First-principles data

When La6YTh [P4/mmm] is calculated with isotropic Eliashberg theory in PBEsol, the isotropic Eliashberg T_c is 9.1 K. We ran r2SCAN+rVV10 on Ba₃RhN₃ [P6₃/m] and found that its density is 5.94 g/cm^3, its energy above the convex hull of competing phases is 53 meV/atom, its cohesive energy is 4.44 eV atom⁻¹ and its DOS at E_F is 0.47 per eV per atom. When PbZnTe₂ [P3m1] is calculated with r2SCAN+rVV10 (remark: without LO-TO splitting), the maximum zone-center phonon frequency (no LO-TO splitting) is 171 cm-1. We ran HSE06 hybrid DFT on ZnBe₃Te₄ [P4̄3m] and found that its calculated E_g^dir is 2.71 eV. We ran DFT (PBEsol) on Ca₂N [R3̄m] (wavelength: 633, thickness: 200) and found that its colour coordinate b* is -5, its C* is 5, its fraction of incident solar radiation absorbed by a flat surface is 68 %, its luminous transmittance in daylight (200 nm film) is 2 %, its width of the photon-energy interval showing hyperbolic behaviour is 0.85 eV and its difference in reflectivity between polarization directions at a wavelength of 633 nm is 19 points. We ran PET-MAD, harmonic, on a structure that the potential relaxed and DFT didn't on RbBi₂F₇ [R3̄m] and found that its lowest zone-center optical phonon frequency (MLIP, imaginary shown as negative) is 3 cm-1, its highest Γ-point phonon frequency without LO-TO splitting (machine-learning potential) is 487 cm-1, its lowest phonon frequency at cell-doubling wavevectors from a machine-learning potential (negative if imaginary) is -48 cm-1, its MLIP minimum phonon frequency ω_min (negative if imaginary, otherwise 0) is -48 cm-1 and its maximum phonon frequency (machine-learning potential) is 493 cm-1. We ran r2SCAN meta-GGA on eta-MoC [P6₃/mmc] and found that its heat of formation is 0.10 eV atom⁻¹. In the lab, MoC (simple hexagonal, P-6m2) shows a formation enthalpy of -8.4 kJ/mol (298 K). We ran HSE06 hybrid DFT on InHfBr₃F₂ [Cm] and found that its calculated E_g^dir is 3.54 eV. We ran DFT (PBEsol) on BaPbSn₄ [P6/mmm] (wavelength: 800, thickness: 10) and found that its minimum plasma energy over polarizations is 4.02 eV, its principal plasma energy ratio ħω_p,mid/ħω_p,max is 1, its reflectance at 800 nm is 71 %, its Q_LSP (−ε′/ε″) at 800 nm is 0.61, its L* is 88 and its redness (a*) is -1. When PbSnCl4 [P2/m] is calculated with G0W0 with spin-orbit coupling, the calculated electronic band gap is 3.66 eV. When NaAgSc₂S₄ [C2/m] is calculated with r2SCAN meta-GGA, the ion-clamped dielectric constant is 6.66, the frequency of the lowest-lying optical mode is 28 cm-1, the highest optical phonon frequency for q → 0 including the nonanalytic term is 375 cm-1 and the frequency ω for in-phase motion of silver and its periodic copies is 48 cm-1. When Li₅Cd₂Bi₅ [P4mm] is calculated with r2SCAN+rVV10, for the best-conducting or the mean polarisation, the lowest plasmon energy (best-conducting or mean polarization) is 12.07 eV. When LiC2O2 [I4/m] is calculated with r2SCAN meta-GGA, the magnetic moment per atom is 0.00 μB/atom. When ZrAs₂ [P4/nmm] is calculated with r2SCAN with the coupling to phonons, the electronic heat capacity coefficient γ_el (r2SCAN functional) is 3.31 mJ/(mol K²). When Ca₂MgWO₆ [R3] is calculated with DFT-LDA, the heat of formation is -3.10 eV atom⁻¹. We ran r2SCAN meta-GGA on cubic perovskite SrNbO3 [Pm-3m] and found that its volume per atom is 13.2 A^3/atom. Experiment gives SrNbO3 (Pnma) a volume of 13.07 Å³/atom (diffraction). When Na₃H₃Se₂S [P2₁/m] is calculated with r2SCAN+rVV10, the magnetic moment per atom is 0.00 μB/atom. We ran phonons alone in r2SCAN, at 300 K on antiperovskite Sc3InN [Pm-3m] and found that its electronic mean free path ℓ at room temperature calculated with r²SCAN is 9.8 nm. When CsRh₂S₂ [I4/mmm] is calculated with r2SCAN meta-GGA, the rms Fermi velocity is 4.07 10⁵ m/s and the middle plasma frequency divided by the lowest is 2.5. We ran phonons alone in r2SCAN, at 300 K on Th₃Al₂Si₃H [P6̄2m] and found that its electronic mean free path ℓ at room temperature calculated with r²SCAN is 5.2 nm. We ran r2SCAN+rVV10, from the optical spectrum on Li₂SnBi [P4/mmm] and found that its conduction-electron plasma energy is 7.42 eV. We ran r2SCAN, of the electrons alone on CuVO₃ [Fmmm] and found that its n_max − n_min is 0.207 and its refraction index is 2.356. We ran r2SCAN meta-GGA on SrPtAs [P6̄m2] and found that its magnetic moment per atom is 0.00 μB/atom. When PbSnS₂ [Pmc2₁] is calculated with r2SCAN meta-GGA, the electron effective mass is 0.22 m₀.